Calculated properties

DFT-LDA gives HgAl4Sb4S (R3m) a calculated VBM–CBM gap of 0.23 eV. hybrid DFT (HSE06) predicts that KAgAlF6 (C2) has a calculated VBM–CBM gap of 0.00 eV. HSE06+D3(BJ) gives orthorhombic YGaTe3 (Cmc21, orthorhombic) a calculated VBM–CBM gap of 0.98 eV. hybrid DFT (HSE06) predicts that tetragonal LiAlO2 (I-42d, tetragonal) (on the lattice of LiGaO2) has a calculated VBM–CBM gap of 6.53 eV. hybrid DFT (HSE06) gives β-PbO (+1% biaxial strain in the (100) plane) a calculated VBM–CBM gap of 2.96 eV. As measured, unstrained PbO (β-PbO massicot, orthorhombic, Pbcm) has a band gap of 2.7 eV. HISS+SOC predicts that rhombohedral Zr2CO (R-3m, rhombohedral) has a calculated VBM–CBM gap of 0.00 eV. PBEsol0 predicts that tetragonal SrC2 (-1.2% biaxial strain in the (110) plane) has a calculated VBM–CBM gap of 3.55 eV. HSE12s+SOC predicts that trigonal Hf3C2N (P-3m1, trigonal) has a calculated VBM–CBM gap of 0.00 eV. DD-RSH-CAM gives tetragonal ordered Rb0.5K0.5LiSe (P4mm, tetragonal) (+3% biaxial strain in the (110) plane) a calculated VBM–CBM gap of 4.12 eV. r2SCAN0 predicts that tetragonal Ca2AlBiO6 (I4/m, tetragonal) (on the lattice of Sr2AlBiO6) has a calculated VBM–CBM gap of 3.60 eV. DFT (r2SCAN) gives trigonal SrSnSeO6 (P312, trigonal) (on the lattice of CaSnSeO6) a calculated VBM–CBM gap of 3.26 eV. vdW-DF-cx predicts that tetragonal Hf5Pd3 (P4/mmm, tetragonal) (on the lattice of Hf5Ni3) has a calculated VBM–CBM gap of 0.00 eV. HSE12s predicts that orthorhombic PtGe (-1.5% biaxial strain in the (001) plane) has a calculated VBM–CBM gap of 0.00 eV. Experiment gives unstrained PtGe (Pnma) a band gap of 0 eV (a metal, no gap). optB86b-vdW predicts that rhombohedral CdLaLuSiO6 (R3, rhombohedral) (on the lattice of MgLaLuSiO6) has a calculated VBM–CBM gap of 4.37 eV. r2SCAN+rVV10 predicts that monoclinic Pb5SnTe6 (C2/m, monoclinic) (+2.25% biaxial strain in the (100) plane, other dimensions held) has a calculated VBM–CBM gap of 0.75 eV. GW (G0W0@r2SCAN) predicts that ScInAlN3 (P3m1) (+2% biaxial strain in the (0001) plane, other dimensions held) has a calculated VBM–CBM gap of 2.96 eV. hybrid DFT (HSE06) predicts that K2Li2SSe (P4mm) has a calculated VBM–CBM gap of 3.82 eV. LDA (VWN) gives Ti3Ru (Cmcm) a calculated VBM–CBM gap of 0.00 eV. DFT (r2SCAN) predicts that monoclinic RbAg2AuS2 (C2/m, monoclinic) (-1.6% biaxial strain in the (010) plane) has a calculated VBM–CBM gap of 1.94 eV. AM05 gives tetragonal Ag3In (I4/mmm, tetragonal) a calculated VBM–CBM gap of 0.00 eV. hybrid DFT (HSE06) gives Al2CO (R-3m) a calculated VBM–CBM gap of 1.76 eV. hybrid DFT (HSE06) predicts that Cr3Si (Pm-3n) (-1.2% biaxial strain in the (110) plane) has a calculated VBM–CBM gap of 0.00 eV. When unstrained Cr3Si (A15, Pm-3n) is measured, the band gap is 0 eV (metallic, no gap). WC predicts that rhombohedral In7P2As2Sb3 (R3m, rhombohedral) (-1.2% uniaxial strain along [0001]) has a calculated VBM–CBM gap of 0.00 eV. HSEsol gives InGa2AlO6 (R-3) (at 5 GPa) a calculated VBM–CBM gap of 4.50 eV.